Calculated properties

Formula & Space group & lab value & Theory & C$_{33}$ [GPa] & C$_{44}$ [GPa] & C$_{66}$ [GPa] \\
\hline
GdAlO3 perovskite & Pnma & - & r²SCANh & 405 & 152 & 164 \\
uvarovite (Ca$_3$Cr$_2$Si$_3$O$_{12}$) & - & C44 84 GPa (uvarovite, garnet, single crystal, 298 K) & BEEF-vdW & 270 & 77.2 & 77.2 \\
kagome metal CsTi$_3$Bi$_5$ & - & - & r²SCAN & 19.3 & 9.4 & 24.7 \\
zinc-blende HgSe & F-43m & C44 22.7 GPa (zinc blende, 292 K, ultrasound) & PBE+D3 & 56.7 & 19.8 & 19.8 \\
chalcopyrite CdGeAs2 & I-42d & C33 86.6 GPa (single crystal), C44 43.2 GPa (single crystal), C66 42.3 GPa (single crystal) & GGA-PBEsol & 79.7 & 39.2 & 37.9 \\
rhombohedral Bi & - & C33 37.9 GPa (α-As type), C44 11.51 GPa (290 K, ultrasonic pulse echo overlap), C66 19.4 GPa (single crystal, 301 K) & r²SCAN+D4 & 30.4 & 14.4 & 26.3 \\
chalcopyrite ZnSiP$_2$ & I$\bar{4}$2d & - & vdW-DF-cx & 139 & 70.9 & 69.0 \\
wurtzite ZnS & P63mc & C33 140 GPa (single crystal, ultrasonic), C44 28.6 GPa, C66 32.4 GPa & GGA-PBE & 136 & 27.7 & 32.1 \\
KF & Fm-3m & C44 12.5 GPa (cubic, single crystal, 298 K) & vdW-DF2 & 75.7 & 13.1 & 13.1 \\
magnetite (Fe3O4) & Fd-3m & C44 97.1 GPa (magnetite, single crystal, 298 K) & rVV10 & 231 & 59.0 & 59.0 \\
tetragonal Mo$_2$N & I4$_1$/amd & - & AM05 & 423 & 73.4 & 161 \\
Re2P & Pnma & - & rev-vdW-DF2 & 508 & 211 & 178 \\
MAX-phase Ti$_2$GaN & - & - & vdW-DF-cx & 295 & 130 & 116 \\
rock salt EuSe & Fm$\bar{3}$m & C44 22.8 GPa (NaCl type, single crystal) & revPBE+D3 & 140 & 21.7 & 21.7 \\
Al2W3O12 & Pbcn & - & RPBE & 135 & 46.7 & 36.8 \\
cubic Ba & Im$\bar{3}$m & C44 9.5 GPa (300 K, inelastic neutron scattering) & r²SCAN+D4 & 12.9 & 9.2 & 9.2 \\